DFT (PBEsol) predicts that tetragonal NiRuTiSi$_2$ (space group I-4m2, #119) has a volume per atom of 13.7 Å³/atom.
DFT-LDA predicts that cubic PbLiF$_3$ (space group Pm-3m, #221) has a volume per atom of 11.0 Å³/atom.
Tersoff (force field) gives hexagonal diamond Si (space group P63/mmc) a volume per atom of 20.0 Å³/atom. In experiments on Si (Fd-3m), the volume is 20.02 Å³/atom (300 K, diffraction).
DFT (PBEsol) gives tetragonal Zn$_2$Li$_2$AsP (space group P-4m2, #115) a volume per atom of 16.1 Å³/atom.
DFT (PBEsol) predicts that Sc3AlN4 (space group I4/mmm) (+0.5% biaxial strain in the (001) plane) has a volume per atom of 10.6 Å³/atom.
SevenNet-l3i5 (machine-learned potential) predicts that MgZnSe2 (space group P3m1) has a volume per atom of 25.4 Å³/atom.
DFT (PBE) predicts that CuAu-type GaInP$_2$ has a volume per atom of 23.7 Å³/atom.
DFT-LDA gives BiGaN2 (space group P-4m2) a volume per atom of 15.4 Å³/atom.
r2SCAN meta-GGA predicts that Ti2IrAl (space group P4/mmm) has a volume per atom of 15.4 Å³/atom.
DFT (PBE) gives Nb3Sb (space group Pm-3n) (-1.2% uniaxial strain along [001]) a volume per atom of 18.6 Å³/atom. Experimentally, unstrained Nb3Sb (Pm-3n) has a volume of 18.19 Å³/atom (diffraction).
EAM (force field) predicts that γ-titanium monoaluminide (space group P4/mmm, #123) (under an applied pressure of 8 GPa) has a volume per atom of 15.9 Å³/atom.
DFT (PBE) gives tetragonal HfTiCAs (space group P4/mmm, #123) a volume per atom of 15.5 Å³/atom.
DFT (PBE) gives periclase (magnesium monoxide) a volume per atom of 9.6 Å³/atom. In experiments on it, the volume is 9.34 Å³/atom (diffraction).
PET-OMAD-S (machine-learned potential) gives antifluorite dicalcium silicide a volume per atom of 29.6 Å³/atom.
MS2 predicts that wurtzite BP (space group P63mc) has a volume per atom of 11.6 Å³/atom. In experiments on BP (F-43m), the volume is 11.68 Å³/atom (diffraction).
DFT (PBE) predicts that zincblende boron monoarsenide (under an applied pressure of 12 GPa) has a volume per atom of 12.9 Å³/atom. In the lab, BAs (F-43m) at ambient pressure shows a volume of 13.63 Å³/atom (diffraction).
optB88-vdW predicts that tetragonal lanthanum sulfochloride (LaSCl) (space group P4/nmm, #129) has a volume per atom of 24.2 Å³/atom. As measured, LaSCl (Pbcm) has a volume of 28.01 Å³/atom (diffraction).
PET-OMat-S (machine-learned potential) gives L12 scandium trialuminide ((111) plane strained biaxially by +1.6%) a volume per atom of 17.7 Å³/atom.
DFT (PBEsol) gives cubic trivanadium silicide a volume per atom of 12.6 Å³/atom. In the lab, V3Si (Pm-3n) shows a volume of 13.03 Å³/atom (diffraction).
SevenNet-0 (machine-learned potential) predicts that trigonal V$_2$HfN$_3$ (space group P-3m1, #164) has a volume per atom of 9.6 Å³/atom.
DFT (PBE) predicts that trigonal Al$_2$Ni (space group P-3m1, #164) has a volume per atom of 13.8 Å³/atom.
DFT (PBEsol) predicts that cubic gallium monophosphide (under an applied pressure of 1.5 GPa) has a volume per atom of 19.8 Å³/atom. As measured, GaP (F-43m) at ambient pressure has a volume of 20.24 Å³/atom (diffraction).
r2SCAN meta-GGA predicts that cubic Zr$_4$CN$_3$ (space group Pm-3m, #221) has a volume per atom of 12.3 Å³/atom.
DFT (PBE) gives ZrVC2 (space group P4/mmm) a volume per atom of 11.2 Å³/atom.